## tetragonal tantalum niobium vanadium oxide TaNbV<sub>2</sub>O<sub>10</sub> in P4, nitrogen atom occupying an oxygen lattice site (N<sub>O</sub>) (site 4 of 4), substitution level 1/20
PBEsol results
calculated widest gap near the Fermi level: 0.853 eV
calculated gap between filled and empty levels: 0.000 eV

## trigonal zinc silicon nitride (ZnSiN<sub>2</sub>) in P3m1, -0.75% biaxial strain in the (0001) plane, indexed on the ordered cell
HSE06@PBE results
calculated widest gap near the Fermi level: 2.300 eV
calculated gap between filled and empty levels: 2.300 eV

## tetragonal Pb<sub>3</sub>S<sub>2</sub>Se in I4/mmm, neutral lead monovacancy (V<sub>Pb</sub>) (next to 5 S and 1 Se), periodic cell with 30 atoms
PBE results
calculated widest gap near the Fermi level: 0.749 eV
calculated gap between filled and empty levels: 0.000 eV

## cubic gallium aluminum nitride GaAl<sub>3</sub>N<sub>4</sub> in P-43m, neutral gallium monovacancy (V<sub>Ga</sub>), periodic cell with 32 atoms
HSE06@PBE results
calculated widest gap near the Fermi level: 2.548 eV
calculated gap between filled and empty levels: 1.173 eV
net spin moment of the cell: 3 μB
largest spin moment on one atom: 0.223 μB
expt.: Al0.75Ga0.25N (alloy, wurtzite, P63mc): band gap = 5.25 eV (film, 300 K, deep-UV photoluminescence)

## trigonal Li<sub>2</sub>ClBr in P3m1
r2SCAN0 results
calculated widest gap near the Fermi level: 7.579 eV
calculated gap between filled and empty levels: 7.579 eV

## trigonal indium gallium nitride In<sub>3</sub>GaN<sub>4</sub> in P3m1, aluminum atom occupying a gallium lattice site (Al<sub>Ga</sub>), substitution level 1/4
HSE03 results
calculated widest gap near the Fermi level: 0.747 eV
calculated gap between filled and empty levels: 0.747 eV

## cubic magnesium zinc oxide Mg<sub>3</sub>ZnO<sub>4</sub> in Pm-3m, neutral oxygen monovacancy (V<sub>O</sub>) (next to 4 Mg and 2 Zn), periodic cell with 32 atoms
PBE results
calculated widest gap near the Fermi level: 2.183 eV
calculated gap between filled and empty levels: 2.183 eV

## monoclinic lead cadmium zinc selenide PbCd<sub>2</sub>Zn<sub>3</sub>Se<sub>6</sub> in Cm
HSE06 results
calculated widest gap near the Fermi level: 2.262 eV
calculated gap between filled and empty levels: 2.262 eV

## tetragonal SnMg<sub>2</sub>SiN<sub>4</sub> in I-4, germanium atom occupying a tin lattice site (Ge<sub>Sn</sub>), substitution level 1/4
HSE06 results
calculated widest gap near the Fermi level: 3.660 eV
calculated gap between filled and empty levels: 3.660 eV

## trigonal magnesium zinc oxide MgZn<sub>2</sub>O<sub>3</sub> in P3m1
HSE06@PBE results
calculated widest gap near the Fermi level: 3.032 eV
calculated gap between filled and empty levels: 3.032 eV
expt.: MgZn2O3 (alloy, P63mc): band gap = 3.99 eV (film, optical transmission)

## zinc-blende GaN in F-43m, As substituting for N, 1 in 27
PBE0@PBE results
calculated widest gap near the Fermi level: 2.822 eV
calculated gap between filled and empty levels: 2.822 eV
expt.: undoped GaN (zincblende, F-43m): band gap = 3.3 eV (0 K)

## Hf2GeSiO8 in I-4, neutral O vacancy (next to 1 Ge), 24-atom cell
HSE06@PBE results
calculated widest gap near the Fermi level: 4.440 eV
calculated gap between filled and empty levels: 4.440 eV